DFT results

YSc$_{2}$CBi [P2/m] / DFT (LDA) / density of states N(E) averaged over approximately E$_{F}$ ± 0.4 eV 0.781 states/eV per atom
Ti7Nb3Ga3Sb3 [P-62m], neutral Ti vacancy (15-fold site), 32-atom cell / DFT-PBEsol / density of states N(E) averaged over approximately E$_{F}$ ± 0.4 eV 0.821 states/eV per atom
Sr$_{2}$CaPd$_{3}$Sb$_{4}$ [P-4m2] / HSE03 / density of states N(E) averaged over approximately E$_{F}$ ± 0.4 eV 0.380 states/eV per atom
SrAl$_{3}$Si [I4mm], Sb$_\text{Si}$ defect, 1 in 5 / optB88-vdW / density of states N(E) averaged over approximately E$_{F}$ ± 0.4 eV 0.403 states/eV per atom
ScTa$_{11}$Nb$_{20}$C$_{16}$ [P3m1] / DFT-HSE06 / density of states N(E) averaged over approximately E$_{F}$ ± 0.4 eV 0.258 states/eV per atom
IrPd$_{3}$ [I4/mmm], Pd$_\text{Ir}^{0}$ defect, 32-atom cell / DFT (LDA) / density of states N(E) averaged over approximately E$_{F}$ ± 0.4 eV 1.417 states/eV per atom
Nb$_{2}$FeZn [Cmmm] / vdW-DF-C09 / density of states N(E) averaged over approximately E$_{F}$ ± 0.4 eV 0.942 states/eV per atom
Na$_{2}$Fe$_{2}$OSe$_{2}$ [I4/mmm] / DFT-PBEsol / density of states N(E) averaged over approximately E$_{F}$ ± 0.4 eV 0.586 states/eV per atom / near-E$_{F}$ spin polarization -39.73 % / largest local magnetic moment (spin contribution) 3.119 μB; vs experiment: ordered moment 3 μB (powder, for Fe, 57Fe Mössbauer hyperfine field extrapolated to 0 K)
Y$_{6}$P$_{5}$Bi [C2/m] / LAK / density of states N(E) averaged over approximately E$_{F}$ ± 0.4 eV 0.095 states/eV per atom
NiCu$_{3}$Al$_{2}$ [C2/m] / DFT-r2SCAN / density of states N(E) averaged over approximately E$_{F}$ ± 0.4 eV 0.540 states/eV per atom
LaAu6 [C2/c], neutral La vacancy, 28-atom cell / r2SCAN+SOC / density of states N(E) averaged over approximately E$_{F}$ ± 0.4 eV 0.349 states/eV per atom
TaNbV$_{2}$N$_{4}$ [P-6m2], F$_\text{N}$ defect (next to 3 Ta and 3 V), 1 in 16 / OFR2 (remark: doubtful) / density of states N(E) averaged over approximately E$_{F}$ ± 0.4 eV 0.384 states/eV per atom / near-E$_{F}$ spin polarization 22.47 % / total magnetic moment per cell 1.918 μB / largest local magnetic moment (spin contribution) 1.118 μB